Computed values

## MoSeO4 (space group P2/m, #10), at 7.5 GPa
PW91 results
magnetic moment per atom: 0.0 μB/atom

## MnCoNi (space group P3m1, #156)
r2SCAN results
remark: doubtful
magnetic moment per atom: 1.8 μB/atom

## C15 ZrMn2
AM05 results
magnetic moment per atom: 0.5 μB/atom

## PdCuTi4 (space group P4/mmm, #123)
vdW-DF results
magnetic moment per atom: 0.3 μB/atom

## Ca6MnN5 (space group P63/mcm), spins ferromagnetic
PBE+U results
magnetic moment per atom: 0.2 μB/atom

## Co2PdPtCu4 (space group P4mm, #99), at 10 GPa
PBE results
magnetic moment per atom: 0.5 μB/atom

## L12-ordered Fe3Pd
vdW-DF-cx results
magnetic moment per atom: 2.1 μB/atom

## Na2MnF6 (space group P-3m1, #164)
r2SCAN results
magnetic moment per atom: 0.3 μB/atom

## La2TiFeO6 (space group P4/mmm, #123)
revTPSS results
remark: doubtful
magnetic moment per atom: 0.0 μB/atom

## Ca3Fe2AlSi3 (space group P6_3/mmc, #194)
PBE results
magnetic moment per atom: 0.0 μB/atom

## high-temperature hexagonal CsCuCl3 (space group P63/mmc)
MS2 results
magnetic moment per atom: 0.2 μB/atom

## LiCNi3 (space group Pm-3m, #221), at the lattice parameters of MgCNi3
WC results
magnetic moment per atom: 0.0 μB/atom

## CrSb2 (space group Pnnm)
PBEsol results
magnetic moment per atom: 0.7 μB/atom
expt.: CrSb2 (I4/mcm): saturation moment per atom = 0.4 μB (saturation moment)

## TiWCo3Al3 (space group R-3m)
PBEsol results
magnetic moment per atom: 0.1 μB/atom

## CoPd3Ge2 (space group Amm2, #38)
RPBE results
magnetic moment per atom: 0.3 μB/atom

## La2CuVS6 (space group Fm-3m, #225)
PBEsol results
magnetic moment per atom: 0.1 μB/atom

## LaRu3Pb2 (space group P6/mmm)
PBEsol results
magnetic moment per atom: 0.1 μB/atom

## ordered VS1.5Se0.5, free-standing 2D crystal, isotropic in-plane strain of +1%
PBEsol results
magnetic moment per atom: 0.3 μB/atom

## La3CrO6 (space group Cmc2_1, #36)
r2SCAN results
magnetic moment per atom: 0.3 μB/atom

## MnMoP2 (space group P-6m2, #187), at 3 GPa
PBEsol results
magnetic moment per atom: 0.0 μB/atom

## CuZnPCl, free-standing 2D crystal
PBEsol results
magnetic moment per atom: 0.1 μB/atom

## CrSBr (chromium thiobromide) (space group Pmmn, #59), at 6 GPa
vdW-DF-cx results
magnetic moment per atom: 1.0 μB/atom
expt.: CrSBr (orthorhombic layered van der Waals, Pmmn) at ambient pressure: saturation moment per atom = 0.9167 μB (single crystal, in a saturating field, magnetization)

## VSnSe3S, free-standing 2D crystal
PBEsol results
magnetic moment per atom: 0.1 μB/atom

## KFeRuF6 (space group Imma, #74)
r2SCAN results
magnetic moment per atom: 0.6 μB/atom